| Compound | Space group | System | lab value | Method | Remark | Result |
|---|---|---|---|---|---|---|
| TiWRh3Co3 | P-4m2 | - | - | SevenNet-0 (machine-learned potential) | without LO-TO splitting | maximum zone-center phonon frequency (no LO-TO splitting) 199 cm-1 |
| Li6CS | P-6m2 | under biaxial strain of +1.5% in the (0001) plane | - | DFT (PBE) | - | near-Fermi-level density of states (DOS, window half-width ≈ 0.2 eV) 0.100 states/eV per atom; energy difference ΔE with respect to the unstrained lattice 1.726 meV atom⁻¹; average in-plane normal stress (+ tensile, − compressive) 1.626 GPa |
| NbCr2RuCN | Pm | under biaxial strain of +2% in the (001) plane | - | DFT (PBEsol) | - | near-Fermi-level density of states (DOS, window half-width ≈ 0.4 eV) 0.729 states/eV per atom |
| KS4Cl | F-43m | P = 4.5 GPa | - | DFT (PBE) | - | near-Fermi-level density of states (DOS, window half-width ≈ 0.2 eV) 1.075 states/eV per atom |
| cadmium metasilicate (CdSiO3) | R32 | - | - | WC | - | electron effective mass 0.25 m0 |
| SnSi5 | Imm2 | (001) biaxial strain, ε_∥ = -3%, ε_⊥ = 0 | - | PET-OMAD-S (machine-learned potential) | - | energy difference ΔE with respect to the unstrained lattice 22.94 meV atom⁻¹; average in-plane normal stress (+ tensile, − compressive) -5.928 GPa |
| lonsdaleite germanium | - | under uniaxial strain of -1.5% in the [11-20] direction | Ge (P63/mmc): a = 3.986, c = 6.577 Å (nanostructure, synchrotron X-ray diffraction); unstrained Ge (Fd-3m): density = 5.33 g/cm³ (300 K, intrinsic) | DFT (PBEsol) | - | a-axis lattice constant 3.993 Å; length of lattice vector c 6.596 Å; volumetric mass density 5.347 g/cc; average nearest-neighbour interatomic distance 2.438 Å; smallest first-neighbour distance of germanium 2.438 Å; longest Ge–X distance (X = first-shell neighbor) 2.463 Å |
| MnZn | Pm-3m | - | - | PET-OMat-S (machine-learned potential) | - | Hill shear modulus 30.19 GPa; Hill Young's modulus E_H 81.06 GPa; elastic tensor component C11 86.92 GPa; elastic tensor component C12 85.07 GPa; elastic tensor component C44 96.22 GPa; Voigt-Reuss-Hill Poisson ratio ν_VRH 0.342 |
| CoNiSi | P3m1 | - | - | DFT (LDA) | - | near-Fermi-level density of states (DOS, window half-width ≈ 0.2 eV) 0.715 states/eV per atom |
| ordered PdTe0.5Se0.5S | - | atomically thin sheet, in-plane strain: +2%, biaxial | - | DFT (PBEsol) | - | calculated minimum vertical band gap 1.421 eV |
| α-chromium | - | - | volume = 11.99 Å³/atom (diffraction) | DFT (LDA) | - | average volume per atom 10.8 Å^3/atom |
| Mg2Co3Ni3C2 | P4mm | - | - | PET-OMat-S (machine-learned potential) | without LO-TO splitting | maximum zone-center phonon frequency (no LO-TO splitting) 698 cm-1 |